LiAl(PO₄)(OH) (P-1, #2) / DFT-r2SCAN (remark: of the electrons alone, at long wavelengths) / refractive index 1.62 / double refraction 0.0287; vs experiment: refractive index = 1.6211 (at 589 nm, least principal value)
monazite lanthanum phosphate / DFT-PBEsol (remark: of the electrons alone, at long wavelengths) / refractive index 1.90 / double refraction 0.0645; vs experiment: refractive index = 1.84 (monazite, at 589 nm, greatest principal value)
RbTiO(AsO4) (Pna21) / RPBE (remark: of the electrons alone, at long wavelengths) / refractive index 1.91 / double refraction 0.0707; vs experiment: refractive index = 1.8041 (single crystal, at 1064 nm, least principal value, 293 K), size of the birefringence = 0.0782 (at 1064 nm)
rocksalt sodium fluoride / revPBE+D3 (remark: of the electrons alone, at long wavelengths) / refractive index 1.36 / double refraction 0.000; vs experiment: refractive index = 1.33 (visible light)
gallium phosphide / revPBE (remark: of the electrons alone, at long wavelengths) / refractive index 3.25 / double refraction 0.000; vs experiment: refractive index = 3.452 (zinc blende, at 545 nm)
chalcopyrite zinc silicon phosphide (I-42d, #122) / PBE+D3 (remark: of the electrons alone, at long wavelengths) / refractive index 3.24 / double refraction 0.0165; vs experiment: refractive index = 3.06 (at 900 nm, in the basal plane, 300 K), size of the birefringence = 0.007 (at 2066 nm, 300 K)
bismuth niobate (Pnna, #52) / r2SCAN0 (remark: of the electrons alone, at long wavelengths) / refractive index 2.21 / double refraction 0.0458
CuSO4 (Pnma) / PBE0 (remark: of the electrons alone, at long wavelengths) / refractive index 1.71 / double refraction 0.0225; vs experiment: refractive index = 1.733 (at 589 nm, 298 K)
aluminum nitride, on the r2SCAN structure / r2SCAN with independent particles and G0W0's gap, at 589 nm / refractive index 1.97 / double refraction 0.0361; vs experiment: refractive index = 2.15 (wurtzite, 300 K, infrared)
scheelite strontium tungstate (I4₁/a, #88) / DFT-HSE06 (remark: of the electrons alone, at long wavelengths) / refractive index 1.78 / double refraction 0.00596; vs experiment: refractive index = 1.8807 (scheelite, single crystal, at 632.8 nm, along c, minimum deviation prism)
calcium aluminum tantalum oxide (Ca₂AlTaO₆) (P2₁/c, #14) / r2SCANh (remark: of the electrons alone, at long wavelengths) / refractive index 1.96 / double refraction 0.0129
chalcopyrite silver gallium sulfide / PBE0 (remark: of the electrons alone, at long wavelengths) / refractive index 2.37 / double refraction 0.0503; vs experiment: refractive index = 2.4 (chalcopyrite, mid-infrared), size of the birefringence = 0.053 (single crystal, negative uniaxial)
BaCuB₂O₅ (C2, #5) / PBE+D3 (remark: of the electrons alone, at long wavelengths) / refractive index 2.01 / double refraction 0.537
magnesite (magnesium carbonate) (R-3c, #167) / HSE06+D3 (remark: of the electrons alone, at long wavelengths) / refractive index 1.62 / double refraction 0.172; vs experiment: refractive index = 1.65 (magnesite, orientation-averaged, visible, relative to air), size of the birefringence = 0.202 (magnesite, single crystal, at 589 nm)
lithium gallate (Pna2₁, #33) / r2SCANh (remark: of the electrons alone, at long wavelengths) / refractive index 1.73 / double refraction 0.0289; vs experiment: refractive index = 1.7578 (single crystal, at 660 nm, middle principal value)
fergusonite lanthanum niobate / revPBE (remark: of the electrons alone, at long wavelengths) / refractive index 2.13 / double refraction 0.0578; vs experiment: refractive index = 2.105 (at 589 nm, middle principal value)
gallium nitride / PBE0 (remark: of the electrons alone, at long wavelengths) / refractive index 2.26 / double refraction 0.0309; vs experiment: refractive index = 2.33
cubic BaZrO3 (Pm-3m), on the r2SCAN structure / r2SCAN with independent particles and HSE06's gap, at long wavelengths / refractive index 2.03 / double refraction 0.000
EuTiO3 (Pm-3m) / HSEsol (remark: of the electrons alone, at long wavelengths) / refractive index 2.74 / double refraction 0.000
strontium thiogallate (Fddd, #70) / DFT-HSE06 (remark: of the electrons alone, at long wavelengths) / refractive index 2.16 / double refraction 0.207
NiO (Fm-3m) / DFT-PBE (remark: of the electrons alone, at long wavelengths) / refractive index 4.11 / double refraction 0.000; vs experiment: refractive index = 2.33 (298 K, in the visible), size of the birefringence = 0.003 (at 590 nm, thin layer, single antiferromagnetic domain below Néel temperature, optic axis [111], approximate)
Ni3(BO3)2 (Pnnm), on the r2SCAN+U structure / DFT-PBEsol (remark: on the structure from r²SCAN+U, of the electrons alone, at long wavelengths) / refractive index 2.70 / double refraction 0.189
barium holmium copper oxide (BaHo₂CuO₅) (Pnma, #62) / PBE+D3 (remark: of the electrons alone, at long wavelengths) / refractive index 2.55 / double refraction 0.530
cadmium chromium sulfide thiospinel, on the r2SCAN+D4 structure / DFT-HSE06 (remark: on the structure from r²SCAN+D4, of the electrons alone, at long wavelengths) / refractive index 2.71 / double refraction 0.000; vs experiment: refractive index = 3.57 (polycrystal, at 633 nm, hot-pressed)